When monoclinic Nb3TaSe3S3 [Pm, #6] is calculated with PET-OMat-S (machine-learned potential), the polycrystalline transverse sound velocity is 2.400 km s⁻¹ and the Debye temperature from elastic wave velocities is 295.4 K.
When orthorhombic intermetallic Au5Ag6Cu(001) [Immm, #71] (12.0 Å film) is calculated with vdW-DF2 (remark: doubtful: it includes the strain energy of another functional's geometry), the γ_surf is 0.46 J m-2.
We ran PBEsol on triclinic intermetallic Ni4CuAg [P-1, #2] and found that its magnetization M is 0.29 Bohr magnetons per atom.
When orthorhombic La4NP2Bi [Cmcm, #63] is calculated with PBEsol (remark: doubtful: it relaxed to a cell whose proportions differ from the given one's by over 8%), the DOS within ~0.4 eV of EF is 0.247 states/eV per atom.
When monoclinic nickel silicide Ni3Si4(010) [C2/m, #12] (3.6 Å film) is calculated with PBEsol, the calculated bandgap energy is 0.00 eV.
We ran MACE-MPA-0 (machine-learned potential) on orthorhombic hafnium tantalum titanium silicide HfTa2TiSi2 [Pmc21, #26] and found that its bulk modulus is 180 GPa.
We ran PBEsol on Mg4In5Ga [P4/mmm] (remark: without LO-TO splitting) and found that its maximum zone-center phonon frequency (no LO-TO splitting) is 202 1/cm.
When triclinic V4O9N [P1, #1] (middle pair) is calculated with r2SCAN+D3(BJ) (remark: doubtful: the reference from which the result counts may be unsound), the binding energy Eb of the defect pair (negative for attraction) is -3.297 eV.
We ran r2SCAN on a neutral V vacancy (site 2 of 2) in V2FeGa [Ama2] (32-atom cell, from the pure elements) and found that its formation enthalpy is 2.81 eV.
When hexagonal intermetallic Y3Pt2AgIn3(10-10) [P-62m, #189] (6.7 Å film) is calculated with r2SCAN+rVV10+SOC, the WF is 3.53 eV.
We ran PET-MAD-S 1.6 (machine-learned potential) on cubic intermetallic Zr12Ag2ZnGa [Fm-3, #202] and found that its formation enthalpy is -0.11 eV per atom.
We ran PBEsol on an O(N) center (next to 3 Hf and 3 Zr) in rhombohedral hafnium zirconium titanium nitride Hf3Zr4TiN8 [R-3m, #166] (1 in 16) and found that its DOS within ~0.4 eV of EF is 0.341 states/eV per atom.
We ran r2SCAN on monoclinic intermetallic Au2Ag3 [C2/m, #12] and found that its mean separation ⟨d⟩ between gold and its 12 closest neighbors is 2.908 Å.
We ran PBEsol on a neutral Rh vacancy (site 3 of 3) in Rh5Sn [Cmmm] (36-atom cell, Rh-rich) and found that its formation enthalpy is 1.80 eV.
When rhombohedral intermetallic Co4Pd2Ni(11-20) [R3m, #160] (6.4 Å film) is calculated with r2SCAN, the DOS within ~0.2 eV of EF is 0.776 states/eV per atom, the spin polarization near the Fermi level is -61.67 % and the largest atomic spin magnetic moment is 2.198 μ_B.
When the (11-20) surface of K4ZnSb2 [R-3m] (5.9 Å film) is calculated with HSE12, the calculated bandgap energy is 1.40 eV.
When orthorhombic silver nickel platinum oxide AgNiPtO4 [Imma, #74] is calculated with HSE06, the DOS within ~0.4 eV of EF is 0.032 states/eV per atom, the spin polarization near the Fermi level is 62.41 % and the largest atomic spin magnetic moment is 1.116 μ_B.
When a neutral Sc(Mo) center in orthorhombic scandium molybdenum boride ScMoB2 [Amm2, #38] (28-atom cell) is calculated with r2SCAN, the DOS within ~0.4 eV of EF is 0.372 states/eV per atom.
When tetragonal intermetallic MnAu3(100) [I4/mmm, #139] (4.0 Å film) is calculated with HSE06, the magnetization M is 1.18 Bohr magnetons per atom.
When C substituting for N in Y3NO3 [R-3m] (1 in 4) is calculated with PBEsol, the calculated largest gap near EF is 1.201 eV and the calculated electronic gap between occupied and empty levels is 0.000 eV.
When tetragonal Sc4PS4(110) [I4/m, #87] (17.3 Å film) is calculated with vdW-DF2 (remark: doubtful: it includes the strain energy of another functional's geometry), the γ_surf is 0.94 J m-2.
We ran PBEsol on a neutral Cr(Te) center in cubic chromium nickel telluride CrNi3Te4 [P-43m, #215] (32-atom cell) and found that its DOS within ~0.4 eV of EF is 0.777 states/eV per atom, its spin polarization near the Fermi level is 2.99 %, its net spin magnetisation per cell is 9.761 μ_B and its largest atomic spin magnetic moment is 3.630 μ_B.
When a B(C) center in orthorhombic GeSiCSn [I212121, #24] (1 in 8) is calculated with PBEsol (remark: doubtful), the substitution energy is -0.31 eV.
We ran r2SCAN+D4 on Te substituting for As in In6N2P3As [Cm] (1 in 4) (remark: doubtful) and found that its substitution energy is 0.06 eV.
We ran LDA on monoclinic vanadium tin sulfide VSnS4 [C2/m, #12] (remark: doubtful: it includes the strain energy of another functional's geometry) and found that its formation enthalpy is -0.65 eV per atom.
When tetragonal intermetallic Mg8Ag6AlGa [I4/mmm, #139] is calculated with LDA, the DOS within ~0.4 eV of EF is 0.305 states/eV per atom.
We ran LDA on D88 Zr5Si3 and found that its DOS within ~0.4 eV of EF is 0.535 states/eV per atom.
When trigonal intermetallic PtCu2Al2(11-20) [P3m1, #156] (8.1 Å film) is calculated with MACE-MPA-0 (machine-learned potential), the γ_surf is 1.19 J m-2.
We ran PBEsol on As substituting for Pb (6-fold site) in Pb3O4 [P42/mbc] (1 in 12) and found that its substitution energy is -0.63 eV.
When monoclinic Ag2Te2Se(100) [C2/m, #12] (13.8 Å film) is calculated with HSE06 (remark: doubtful: it includes the strain energy of another functional's geometry), the γ_surf is 0.24 J m-2.
We ran PBEsol on the (110) surface of In2GeSTe2 [I4mm] (5.9 Å film) and found that its WF is 4.12 eV.
When orthorhombic holmium copper sulfide HoCuS2 [Pnma, #62] is calculated with PBEsol (remark: not the ground state), the unit cell dimension a is 13.34 Å, the b lattice parameter is 3.883 Å, the unit cell dimension c is 6.127 Å, the crystal density is 6.125 g/cm³, the mean nearest-neighbor separation is 2.371 Å and the shortest nearest-neighbor distance is 2.261 Å. In experiments on it, a = 13.368, b = 3.966, c = 6.267 Å (diffraction, on the paper's own axes).